Simulation summary

formula & space group & system & method & remark & result & observed \\
\hline
hcp Cu & - & - & r2SCAN & - & volume 11 Å3/atom & Cu (Fm-3m): volume 11.81 Å³/atom (diffraction) \\
AlB2-type YB$_{2}$ & - & +0.75% [1$\bar{1}$00] uniaxial strain & rSCAN & - & theoretical band gap E$_{g}$ 0.0 eV & unstrained YB2 (P6/mmm): band gap 0 eV (metallic, no gap) \\
FeGe$_{2}$ & Fmmm & under an applied pressure of 5 GPa & PBEsol & - & volume 13 Å3/atom & - \\
Ga$_{3}$PAsSb & P3m1 & - & PET-OMat-S (machine-learned potential) & - & Hill-averaged shear modulus G$_{H}$ 33.79 GPa; isotropic Young's modulus in the Voigt–Reuss–Hill (VRH) scheme 84.14 GPa; elastic stiffness coefficient c$_{11}$ 102.8 GPa; elastic stiffness coefficient c$_{12}$ 30.73 GPa; elastic stiffness coefficient c$_{13}$ 28.77 GPa; elastic stiffness coefficient c$_{33}$ 113.1 GPa & - \\
HfVO$_{4}$ & R$\bar{3}$m & - & PBEsol & - & net spin moment 0.2 Bohr magnetons per atom & - \\
ZrSSe & P3m1 & - & PBE+D3(BJ) & - & formation energy from the elements -1.5 eV atom⁻¹ & - \\
Hf$_{6}$BSn$_{2}$ & P$\bar{6}$2m & at the lattice parameters of Ti$_{6}$BSn$_{2}$ & WC & - & density of states within about 0.2 eV of the Fermi energy 0.509 states/eV per atom & - \\
D022 TaAl$_{3}$ & I4/mmm & - & PW91 & - & volume 16 Å3/atom & volume 15.75 Å³/atom (293 K, diffraction) \\
Ta$_{9}$Co$_{2}$S$_{6}$ & P$\bar{6}$2m & (0001) in-plane biaxial strain of +1.5% & PBE & - & perpendicular strain ε$_{⊥}$ along the (0001) normal -1.248 % & - \\
hexagonal MnSb & - & - & r2SCAN & - & volume 22 Å3/atom & volume 21.57 Å³/atom (diffraction) \\
CuO & P6$_{3}$/mmc & - & PET-MAD-S 1.6 (machine-learned potential) & - & volume 12 Å3/atom & CuO (C2/c): volume 9.85 Å³/atom (diffraction) \\
Sc & Fm-3m & - & PBEsol & - & density of states within about 0.2 eV of the Fermi energy 1.840 states/eV per atom; Fermi velocity averaged over the Fermi surface 2.701 10⁵ m/s; Hill-averaged shear modulus G$_{H}$ 25.14 GPa; isotropic Young's modulus in the Voigt–Reuss–Hill (VRH) scheme 65.31 GPa; elastic stiffness coefficient c$_{11}$ 74.27 GPa; elastic stiffness coefficient c$_{12}$ 44.09 GPa & Sc (hcp, P63/mmc): Young's modulus 75.5 GPa; Sc (hexagonal, P63/mmc): shear modulus 29.1 GPa \\
ZnHgSTe & Pmm2 & strained +3% in shear between [100] and [001] & PET-OMat-S+D3(BJ) (machine-learned potential) & - & minimum optical phonon frequency ω$_{min}$ at the Γ point (imaginary modes negative) 25.67 cm-1 & - \\
orthorhombic FeS$_{2}$ & - & +2% (001) biaxial strain, out-of-plane dimension fixed & GW (G0W0 from PBE) & - & theoretical band gap E$_{g}$ 0.6 eV & - \\
beta-Si$_{3}$N$_{4}$ & - & (0001) in-plane biaxial strain of +0.5% & PBEsol & doubtful & electron effective mass 0.50 m_0 & Si3N4 (amorphous): electron mass 0.5 m_e (film, approximate value) \\
GaAs & P63/mmc & - & PBEsol & - & density of states within about 0.2 eV of the Fermi energy 0.413 states/eV per atom; Fermi velocity averaged over the Fermi surface 9.008 10⁵ m/s & - \\